DFT results

V₃TlO₈ (space group P2₁/m) by r2SCAN -> modulus of rigidity 15 GPa, elastic modulus (E) 39 GPa
SnCo₂Dy₆ (space group Immm) by r2SCAN+rVV10 -> modulus of rigidity 29 GPa, elastic modulus (E) 75 GPa
YbCl2 (space group Pbca) by r2SCAN -> modulus of rigidity 19 GPa, elastic modulus (E) 48 GPa
BaAu4Sn12 (space group Im-3) by r2SCAN -> modulus of rigidity 27 GPa, elastic modulus (E) 72 GPa
LaNi12B6 (space group Cmc21) by r2SCAN -> modulus of rigidity 101 GPa, elastic modulus (E) 261 GPa
Bi3AlS6 (space group P21/m) by r2SCAN+rVV10 -> modulus of rigidity 14 GPa, elastic modulus (E) 36 GPa
Tl2Hg3Te4 (space group C2/c) by r2SCAN+rVV10 -> modulus of rigidity 13 GPa, elastic modulus (E) 32 GPa
Co₂MgSc₃ (space group P4/mmm) by r2SCAN -> modulus of rigidity 51 GPa, elastic modulus (E) 123 GPa
Tm₂GeS (space group I4₁/amd) by r2SCAN -> modulus of rigidity 60 GPa, elastic modulus (E) 145 GPa
ordered EuCd₀.₅Zn₀.₅ (space group P4/mmm) by r2SCAN+rVV10 -> modulus of rigidity 25 GPa, elastic modulus (E) 61 GPa
Cu2ZnSiTe4 (space group I-4) by r2SCAN -> modulus of rigidity 28 GPa, elastic modulus (E) 73 GPa
thortveitite-type Sc₂Si₂O₇ by r2SCAN -> modulus of rigidity 78 GPa, elastic modulus (E) 204 GPa [measured: Young's modulus = 229 GPa (beta (type C), ceramic, 300 K, nanoindentation)]
Ba₃H₅I (space group P6̄m2) by r2SCAN+rVV10 -> modulus of rigidity 19 GPa, elastic modulus (E) 48 GPa
WTl₆O₁₂ (space group R3̄) by r2SCAN -> modulus of rigidity 41 GPa, elastic modulus (E) 113 GPa
BaSr4O5 (space group C2/m) by r2SCAN+U -> modulus of rigidity 53 GPa, elastic modulus (E) 133 GPa
BaGa2As2 (space group P21/c) by r2SCAN+rVV10 -> modulus of rigidity 28 GPa, elastic modulus (E) 69 GPa
CsNa5Te3 (space group Cmcm) by r2SCAN+rVV10 -> modulus of rigidity 11 GPa, elastic modulus (E) 27 GPa
GaCdBa₃ (space group Cmcm) by r2SCAN+rVV10 -> modulus of rigidity 11 GPa, elastic modulus (E) 28 GPa
AlSbO₃ (space group R3m) by LDA -> modulus of rigidity 65 GPa, elastic modulus (E) 167 GPa
AlSiS (space group R-3m) by r2SCAN+rVV10 -> modulus of rigidity 27 GPa, elastic modulus (E) 66 GPa
ZrAsSe (space group Immm) by r2SCAN+rVV10 -> modulus of rigidity 70 GPa, elastic modulus (E) 172 GPa
Ta₂Mg₃O₈ (space group C2/c) by r2SCAN -> modulus of rigidity 47 GPa, elastic modulus (E) 124 GPa
RuRhS₄ (space group P2₁/c) by r2SCAN -> modulus of rigidity 86 GPa, elastic modulus (E) 217 GPa
rock-salt ThN by r2SCAN -> modulus of rigidity 91 GPa, elastic modulus (E) 236 GPa